Calculated properties

Nb₄Se₃ [R3̄m], on the lattice of Bi4Se3 by DFT-r2SCAN => DOS within ~0.2 eV of EF 0.457 states/eV per atom
SbGaAlN₃ [Cc] by DFT (LDA) => calculated bandgap energy 1.40 eV
FeNiHf₂O₆ [R3] by DFT-PBEsol => atomic volume 11.2 Å3/atom
Na₂PNO₆ [Pm] by AM05 (remark: doubtful) => hole effective mass (harmonic mean over directions) 7.569 m₀
PbCdSeTe [R3m] by MACE-MPA-0 (machine-learned potential) => shear modulus (VRH average) 14.91 GPa, Hill-averaged Young's modulus 39.54 GPa, single-crystal elastic constant C11 60.49 GPa, single-crystal elastic constant C12 32.69 GPa, single-crystal elastic constant C13 25.63 GPa, single-crystal elastic constant C33 53.21 GPa
NaCl-type NaBr by PBE+D3 => me* 0.32 m₀
InAl₃Sb₂As₂ [Amm2] by PBE+D4 => B0 58 GPa
NiAs-type MgTe, +2% biaxial strain in the (10-10) plane, other dimensions held by BLYP (remark: doubtful) => hole effective mass (harmonic mean over directions) 0.266 m₀
HfMoO₅ [I4mm], at 5 GPa by DFT-PBEsol => ΔV/V -3.678 %
thenardite (Na2SO4) [Fddd], +2% uniaxial strain along [100] by DFT (LDA) => atomic volume 12.0 Å3/atom [measured: unstrained Na2SO4 (Fddd): volume 12.67 Å³/atom (diffraction)]
double perovskite Ba₂ScNbO₆, -0.8% biaxial strain in the (001) plane by DFT-PBEsol => static k value 49.0 [measured: unstrained Ba2ScNbO6 (phase not stated): static permittivity 35.7 (ceramic, microwave)]
ordered Mg₀.₈Cd₀.₂S [I4̄m2] by rSCAN => hole effective mass (harmonic mean over directions) 0.820 m₀
ZrAlInC [P6̄m2] by DFT-PBEsol => ΔEf -0.30 eV/atom
TaHfW₂N₄ [Pmm2], Pmm2 order with 22% unlike pairs by DFT-PBEsol => DOS within ~0.4 eV of EF 0.269 states/eV per atom, configurational energy relative to the ordered Pmm2 structure containing 44% unlike pairs 48.59 meV atom⁻¹
ordered Sn₀.₅Ge₃.₅Pb₃ [C2] by vdW-DF-C09 (remark: doubtful: it includes the strain energy of another functional's geometry) => ΔEf 0.27 eV/atom
AgMnAs [P4/nmm] by DFT-PBE => largest local spin magnetic moment μ_spin 3.609 μ_B
AlN [P6̄m2], started as P-6m2 by DFT (LDA) => calculated bandgap energy 1.85 eV [measured: AlN (2H, P63mc): band gap 6.2 eV (300 K)]
Ba₃HfZr₂O₉ [Cmmm], -0.5% biaxial strain in the (001) plane by PET-OMAD-S (machine-learned potential) => total energy per atom referenced to zero strain 0.816 meV atom⁻¹, mean in-plane stress (negative in compression) -1.808 GPa
In₄PAs₂Sb [Cm] by GFN1-xTB (tight binding) => atomic volume 28.4 Å3/atom
ordered In₀.₃₇₅Ga₀.₆₂₅As [Pm] by DFT-PBEsol => ρ_calc 5.435 g/cc, mean nearest-neighbor separation 2.484 Å, cell length a 6.761 Å, b-axis lattice constant 8.206 Å, cell parameter along the c axis 7.117 Å, conventional unit cell angle β 90.00 degrees
TiWO₅ [Pmm2] by SevenNet-0 (machine-learned potential) (remark: without LO-TO splitting) => highest phonon wavenumber at q = 0 (without LO–TO splitting) 918 cm^-1
TiB [Pnma], -0.5% biaxial strain in the (001) plane by DFT (LDA) => atomic volume 10.1 Å3/atom [measured: unstrained TiB (Pnma): volume 10.67 Å³/atom (diffraction)]
MnAu2 [I4/mmm], at 5 GPa by DFT-PBE => ΔV/V -3.519 %
GeHfO₄ [Cmmm] by GW (G₀W₀@PBEsol) => calculated bandgap energy 3.20 eV